{"formula": "CdI₂", "case": "2D sheet", "xc": "HSE06@PBE", "ionisation energy [eV]": 6.84}
{"formula": "tetragonal VZr₃Ba₄O₁₂", "sg": "P4/mmm", "xc": "DFT-r2SCAN", "magnetization M [μ_B/atom]": 0.05}
{"formula": "rhombohedral Ga₄InAsSb₄", "sg": "R3m", "xc": "PET-OMat-S (machine-learned potential)", "polycrystalline shear modulus in the Voigt-Reuss-Hill approximation [GPa]": 24.91, "isotropic Young's modulus in the Voigt–Reuss–Hill (VRH) scheme [GPa]": 62.66, "elastic tensor component C11 [GPa]": 78.45, "elastic tensor component C12 [GPa]": 26.95, "elastic tensor component C13 [GPa]": 21.80, "elastic tensor component C33 [GPa]": 90.06}
{"formula": "monoclinic Al₂CdMgSc₂O₈", "sg": "Pm", "xc": "DFT-PBE", "electron effective mass [m0]": 0.46}
{"formula": "Co4AlSi4", "sg": "P4/mmm", "xc": "DFT-PBE", "cell parameter a [angstrom]": 8.897, "cell parameter along the c axis [angstrom]": 2.670}
{"formula": "tetragonal Al₄P₃As", "sg": "P-4m2", "case": "(001) in-plane biaxial strain of +2.25%, no out-of-plane cell relaxation", "xc": "GW (G0W0 from PBEsol)", "calculated minimum direct band gap [eV]": 2.091}
{"formula": "TiSiO4", "sg": "Cmmm", "case": "+1.6% biaxial strain in the (010) plane", "xc": "DFT (LDA)", "strain energy Es [meV/atom]": 10.98, "half-trace of the in-plane stress tensor (compression negative) [GPa]": 12.13}
{"formula": "trigonal HgCdTe₂", "sg": "P3m1", "case": "uniaxial [11-20] strain of +0.5%", "xc": "Stillinger-Weber (force field)", "cell volume per atom [Å³ per atom]": 33.9}
{"formula": "tetragonal TiZrSr₂O₆", "sg": "P4mm", "xc": "DFT-PBEsol", "cell volume per atom [Å³ per atom]": 13.1}
{"formula": "monoclinic ZnBeSTe", "sg": "Cm", "case": "ε_biax = +1.6% in the (001) plane", "xc": "DFT-PBEsol", "calculated minimum direct band gap [eV]": 1.819}
{"formula": "orthorhombic GaAlAsN", "sg": "I2₁2₁2₁", "xc": "PET-OMat-S (machine-learned potential)", "cell volume per atom [Å³ per atom]": 16.3}
{"formula": "MgSiN2", "sg": "P3m1", "case": "at 12 GPa", "xc": "GW (G0W0 from PBE)", "calculated minimum direct band gap [eV]": 3.633, "measured": "MgSiN2 (Pna21): smallest direct gap = 6.35 eV (film, optical transmittance)"}
{"formula": "MgCdCo4O6", "sg": "P3m1", "case": "+0.75% biaxial strain in the (0001) plane", "xc": "DFT-PBE", "cell parameter a [angstrom]": 3.318, "cell parameter along the c axis [angstrom]": 16.05, "volumetric mass density [g/cc]": 5.086, "mean nearest-neighbor separation [angstrom]": 1.989, "shortest Cd–neighbor distance in the first coordination shell [angstrom]": 2.195, "longest Cd bond length in the first coordination shell [angstrom]": 2.262}
{"formula": "hexagonal TlFe₃Te₃", "sg": "P6₃/m", "xc": "DFT (LDA)", "near-Fermi-level density of states (DOS, window half-width ≈ 0.4 eV) [states/eV per atom]": 0.710, "electron spin polarization in an energy window around EF [%]": 28.65, "maximum local spin moment [Bohr magnetons]": 2.028}
{"formula": "orthorhombic Al₃P₂As", "sg": "Imm2", "xc": "PET-MAD-S 1.6 (machine-learned potential)", "K0 [GPa]": 75}
{"formula": "orthorhombic GeS₂", "sg": "Ibam", "case": "(001) in-plane biaxial strain of +2.4%, no out-of-plane cell relaxation", "xc": "r2SCAN+D3(BJ)", "electron effective mass [m0]": 0.71}
{"formula": "HfTiO4", "sg": "P21/m", "xc": "DFT-r2SCAN", "remark": "doubtful", "electron effective mass [m0]": 2.75}
{"formula": "cubic AgBa₂Sb", "sg": "Fm-3m", "case": "ε_biax = +3% in the (001) plane", "xc": "SevenNet-l3i5 (machine-learned potential)", "strain energy Es [meV/atom]": 10.07, "half-trace of the in-plane stress tensor (compression negative) [GPa]": 1.421}
{"formula": "Nb2AlC MAX phase", "sg": "P63/mmc", "xc": "DFT (LDA)", "remark": "doubtful: it includes the strain energy of another functional's geometry", "enthalpy of formation [eV/atom]": -0.59}
{"formula": "Pb2BiTaO6", "sg": "Amm2", "case": "+2.25% shear strain between [001] and [100]", "xc": "DFT (LDA)", "electron effective mass [m0]": 0.51}
{"formula": "AsSbSTe2", "sg": "R3m", "case": "at 4 GPa", "xc": "DFT (LDA)", "lowest optical phonon frequency at Γ (imaginary shown as negative) [cm^-1]": 64.61}
{"formula": "cubic Cu₂Ru", "sg": "Fm-3m", "xc": "DFT-PBEsol", "electronic density of states at the Fermi level N(EF) [states/eV per atom]": 0.546, "electron spin polarization in an energy window around EF [%]": -42.74, "maximum local spin moment [Bohr magnetons]": 1.274}
{"formula": "hexagonal YBe₂N₂Cl", "sg": "P-6m2", "xc": "GW (G0W0 from LDA)", "calculated Eg [eV]": 2.78}
{"formula": "rhombohedral ZnGeO₃", "sg": "R-3", "case": "at the lattice parameters of ZnSnO₃", "xc": "PET-MAD-S 1.6 (machine-learned potential)", "remark": "without LO-TO splitting", "highest optical phonon frequency at Γ [cm^-1]": 613}